First-principles data

Calculations on BaMnSn2 (space group I4/mmm, #139) with DFT (PBEsol) yield an enthalpy of formation of -0.19 eV per atom. As measured, Al0.5In0.5N (alloy, wurtzite, P63mc) has an optical gap of 2.56 eV (film, sputtered on sapphire, degenerate n-type 10^20-10^21 cm-3, Burstein-Moss shifted). With hybrid DFT (HSE06), we obtain for InAlN2 (space group P3m1) a calculated band gap of 2.09 eV. Experiment gives Li2CdSnS4 (Pmn21) an optical gap of 3.26 eV (diffuse-reflectance spectroscopy). With HSE06@PBE, we obtain for Li2CdSnS4 (space group Pmn21) a calculated E_g (direct) of 2.999 eV. Experimentally, unstrained LaCo2P2 (I4/mmm) has an ordered moment of 0.46 μB (single crystal, for Co, 2 K, spontaneous magnetisation per Co). With DFT (PBEsol), we obtain for ThCr2Si2-type LaCo2P2 (space group I4/mmm) (on the lattice of SrCo2P2) a mean density of states in a window of roughly ±0.2 eV centred on E_F of 0.758 states/eV per atom, a spin polarization near the Fermi level of 30.99 % and a max. atomic spin moment m_s of 0.313 μB. With DFT (PBE), we obtain for orthorhombic-II hafnium dioxide (under biaxial strain of +1% in the (010) plane) a strain energy per atom of 2.718 meV/atom and an average in-plane normal stress (+ tensile, − compressive) of 4.658 GPa. When RuO2 (P42/mnm) is measured, a = 4.51, c = 3.11 Å (tetragonal) and the density is 7 g/cm³. Calculations on rutile-type ruthenium oxide with DFT (PBEsol) yield a unit cell dimension a of 4.466 Å, a c of 3.094 Å, a mass density of 7.160 g cm⁻³, an average nearest-neighbor distance of 1.933 Å and a shortest distance between ruthenium and a neighbouring atom of 1.933 Å. With DFT (PBE), we obtain for Mg2HgZnTe4 (space group R3m) an enthalpy of formation of -0.58 eV per atom. With SevenNet-l3i5 (machine-learned potential), we obtain for CaSrCrBiSe6 (space group F-43m) (remark: without LO-TO splitting) a top zone-centre optical mode of 226 1/cm. Calculations on BaSrZr2O6 (space group R3m, #160) with DFT (r2SCAN) (remark: doubtful) yield a hole effective mass (harmonic mean over directions) of 1.303 m₀. Calculations on Nb4CN3 (space group P3m1) (-2.25% biaxial strain in the (0001) plane) with DFT (r2SCAN) yield a mean density of states in a window of roughly ±0.2 eV centred on E_F of 0.295 states/eV per atom, a strain energy per atom of 14.06 meV/atom and an average in-plane normal stress (+ tensile, − compressive) of -7.539 GPa. With DFT (r2SCAN), we obtain for HfTa2Nb4N7 (space group C2/m, #12) a mean density of states in a window of roughly ±0.4 eV centred on E_F of 0.310 states/eV per atom. As measured, TaS2 (P63/mmc) has a = 3.316 Å (2H (C27)) and a density of 6.86 g/cm³ (hexagonal). With PBE+D3(BJ), we obtain for 2H-tantalum(IV) sulfide a unit cell dimension a of 3.300 Å, a c of 11.74 Å, a mass density of 7.351 g cm⁻³, an average nearest-neighbor distance of 2.467 Å and a shortest distance between tantalum and a neighbouring atom of 2.467 Å.